We ran r²SCAN+rVV10 on ordered Ag₂Te₀.₅Se₂.₅ (I4/m) and found that its volume is 21 Å³ per atom. When europium erbium titanium telluride (Eu₇Er₈TiTe₁₆) (R3̄m) is calculated with r²SCAN+rVV10, the volume is 30 Å³ per atom. When the Au-Al compound Au₄Al (P2₁3) is calculated with r2SCAN, the volume is 17 Å³ per atom. Experimentally, Au4Al (P213) has a volume of 16.59 Å³/atom (diffraction). We ran r²SCAN+rVV10 on Mg4RuIn8Sn3As16 (I-4m2) and found that its volume is 27 Å³ per atom. We ran r²SCAN+rVV10 on PtTe₂ (platinum ditelluride) (P3̄m1) and found that its volume is 25 Å³ per atom. Experimentally, it has a volume of 24.43 Å³/atom (diffraction). We ran r2SCAN on the Na-Ba-Rh compound Na₃Ba₉Rh₂ (P3̄m1) and found that its volume is 52 Å³ per atom. When BaTa2V2O11 (R-3m) is calculated with r²SCAN+U, the volume is 16 Å³ per atom. We ran r²SCAN+rVV10 on gadolinium boride (GdB) (R3̄m) and found that its volume is 17 Å³ per atom. We ran r²SCAN+rVV10 on Mg₃N₂ (magnesium nitride) (Pmma) and found that its volume is 12 Å³ per atom. When ZnGeAsP (I2₁2₁2₁) is calculated with r²SCAN+rVV10, the volume is 21 Å³ per atom. When cobalt indium oxide (Co₃In₂O₈) (C2/m) is calculated with PBEsol, the volume is 10 Å³ per atom. When titanium molybdenum nitride (TiMoN₂) (P6₃/mmc) is calculated with HSE06, the volume is 10 Å³ per atom. When the Mg-W-Rh compound MgW₁₅Rh₄₈ (Fmm2) is calculated with r2SCAN, the volume is 14 Å³ per atom. We ran r2SCAN on Cs₃As₅O₉ (P31m) and found that its volume is 23 Å³ per atom. Experiment gives it a volume of 21.95 Å³/atom (diffraction). We ran r2SCAN on Ni3Si (Pm-3m) and found that its volume is 10 Å³ per atom. We ran r²SCAN+rVV10 on the Sr-Pd-Be compound Sr₂PdBe (R3m) and found that its volume is 30 Å³ per atom. When the Fe-Co compound Fe₅Co (P3̄m1) is calculated with r2SCAN, the volume is 12 Å³ per atom. When Ba2Ca3Mg2 (I4/mmm) is calculated with r²SCAN+rVV10, the volume is 42 Å³ per atom. We ran r2SCAN on CuGa₇Si₈O₂₈ (P1) (ISPIN = 1) and found that its volume is 11 Å³ per atom. We ran r2SCAN on the Y-Co compound Y₂Co₇ (R3̄m) and found that its volume is 14 Å³ per atom. When calcium magnesium oxide (CaMg₅O₆) (C2/m) is calculated with r2SCAN, the volume is 10 Å³ per atom. When CuBeGaSe3 (Cm) is calculated with r2SCAN, the volume is 20 Å³ per atom. When lead magnesium titanium oxide (Pb₇MgTi₈O₂₄) (Pm3̄m) is calculated with HSE06, the volume is 12 Å³ per atom. We ran r²SCAN+rVV10 on TiRh3Zn2 (Cmmm) and found that its volume is 14 Å³ per atom. We ran r²SCAN+rVV10 on sodium zinc sulfide (Na₆ZnS₄) (P6₃mc) and found that its volume is 21 Å³ per atom. We ran r2SCAN on titanium tantalum boride (Ti₅TaB₃) (C2/m) and found that its volume is 15 Å³ per atom. We ran r²SCAN+rVV10 on ordered HgTe₀.₅S₀.₅ (R3m) and found that its volume is 30 Å³ per atom. When NiAl3 (Pnma) is calculated with r2SCAN, the volume is 14 Å³ per atom. We ran r2SCAN on Zr₂SiN (P6₃/mmc) and found that its volume is 15 Å³ per atom. When Zr4AsTe5 (C2/m) is calculated with r²SCAN+rVV10, the volume is 27 Å³ per atom. When Cu16Hg7RhSi8Te24S8 (Cm) is calculated with r²SCAN+rVV10, the volume is 25 Å³ per atom. We ran HSEsol on scandium titanium oxide (Sc₂Ti₂O₇) (C2/m) and found that its volume is 13 Å³ per atom.